DFT results

alpha-gallium nitride was studied in hybrid DFT (HSE06), where its aggregate shear modulus equals 116 GPa, its isotropic modulus of elasticity E equals 291 GPa, its effective isotropic Poisson ratio equals 0.256, its C11 equals 367 GPa, its C12 equals 133 GPa and its C13 equals 96.9 GPa. When it is measured, the shear modulus is 118 GPa, the Young's modulus is 295 GPa (nanoindentation), the Poisson's ratio is 0.183 (298 K), the C11 is 374 GPa (wurtzite), the C12 is 145 GPa (wurtzite) and the C13 is 106 GPa (wurtzite).
Within RPBE, o-Fe7C3 (Pnma) is found to have an aggregate shear modulus of 87.6 GPa, an isotropic modulus of elasticity E of 232 GPa, an effective isotropic Poisson ratio of 0.325, a C11 of 337 GPa, a C12 of 153 GPa and a C13 of 150 GPa.
Within PBE+D3, manganese bismuth telluride (R-3m) (remark: D3 may have made this false) is found to have an aggregate shear modulus of 22.2 GPa, an isotropic modulus of elasticity E of 55.9 GPa, an effective isotropic Poisson ratio of 0.260, a C11 of 72.5 GPa, a C12 of 22.9 GPa and a C13 of 27.9 GPa.
Within rVV10, wurtzite cadmium sulfide is found to have an aggregate shear modulus of 15.0 GPa, an isotropic modulus of elasticity E of 41.4 GPa, an effective isotropic Poisson ratio of 0.375, a C11 of 76.2 GPa, a C12 of 47.6 GPa and a C13 of 40.7 GPa. Measurements on CdS (P63mc) find a shear modulus of 15 GPa (hexagonal, 293 K, polycrystal average from single-crystal data), a Young's modulus of 42 GPa (hexagonal, 293 K, polycrystal average from single-crystal data), a Poisson's ratio of 0.364 (isotropic average of measured elastic constants), a C11 of 84.31 GPa (wurtzite, single crystal, 300 K, adiabatic), a C12 of 58.1 GPa (hexagonal, single crystal) and a C13 of 51 GPa.
zinc-blende gallium phosphide was studied in DFT (PBEsol), where its aggregate shear modulus equals 53.1 GPa, its isotropic modulus of elasticity E equals 132 GPa, its effective isotropic Poisson ratio equals 0.241, its C11 equals 134 GPa, its C12 equals 60.1 GPa and its C13 equals 60.1 GPa. Measurements on it find a shear modulus of 56.5 GPa, a Young's modulus of 140 GPa, a Poisson's ratio of 0.31 (single crystal), a C11 of 140.5 GPa (zinc blende, 300 K) and a C12 of 62 GPa.
Within rVV10, CaGeO3 perovskite (Pnma) is found to have an aggregate shear modulus of 95.7 GPa, an isotropic modulus of elasticity E of 240 GPa, an effective isotropic Poisson ratio of 0.252, a C11 of 275 GPa, a C12 of 102 GPa and a C13 of 96.8 GPa. As measured, CaGeO3 (Pnma) has a shear modulus of 109 GPa (perovskite, isotropic aggregate).
gillespite I (BaFeSi4O10) was studied in AM05, where its aggregate shear modulus equals 27.7 GPa, its isotropic modulus of elasticity E equals 74.9 GPa, its effective isotropic Poisson ratio equals 0.353, its C11 equals 165 GPa, its C12 equals 83.4 GPa and its C13 equals 55.5 GPa.
Within revPBE, L12 NbRh3 is found to have an aggregate shear modulus of 144 GPa, an isotropic modulus of elasticity E of 360 GPa, an effective isotropic Poisson ratio of 0.252, a C11 of 385 GPa, a C12 of 170 GPa and a C13 of 170 GPa.
Within HSEsol, niobium tin carbide MAX phase (P63/mmc) is found to have an aggregate shear modulus of 99.3 GPa, an isotropic modulus of elasticity E of 254 GPa, an effective isotropic Poisson ratio of 0.280, a C11 of 300 GPa, a C12 of 115 GPa and a C13 of 151 GPa. When Nb2SnC (P63/mmc) is measured, the Young's modulus is 216 GPa (211 MAX phase).
lithium iodide (Fm-3m) was studied in rVV10, where its aggregate shear modulus equals 13.6 GPa, its isotropic modulus of elasticity E equals 34.0 GPa, its effective isotropic Poisson ratio equals 0.250, its C11 equals 38.3 GPa, its C12 equals 14.9 GPa and its C13 equals 14.9 GPa. As measured, LiI (Fm-3m) has a shear modulus of 10.89 GPa (NaCl structure, polycrystal, 298 K, Voigt-Reuss-Hill average of single-crystal constants, from single-crystal elastic constants), a Young's modulus of 27.45 GPa (NaCl structure, polycrystal, 298 K, Voigt-Reuss-Hill average of single-crystal constants, from single-crystal elastic constants), a Poisson's ratio of 0.262 (NaCl structure, polycrystal, 298 K, Voigt-Reuss-Hill average of single-crystal constants, from single-crystal elastic constants), a C11 of 29.22 GPa (295 K, adiabatic constant) and a C12 of 14 GPa (rock salt, single crystal).
pyrite-type ruthenium dioxide was studied in revPBE, where its aggregate shear modulus equals 144 GPa, its isotropic modulus of elasticity E equals 367 GPa, its effective isotropic Poisson ratio equals 0.270, its C11 equals 442 GPa, its C12 equals 177 GPa and its C13 equals 177 GPa.
tetragonal CsPb2Br5 (I4/mcm) was studied in DFT (PBE), where its aggregate shear modulus equals 6.53 GPa, its isotropic modulus of elasticity E equals 16.5 GPa, its effective isotropic Poisson ratio equals 0.261, its C11 equals 24.7 GPa, its C12 equals 16.0 GPa and its C13 equals 5.5 GPa.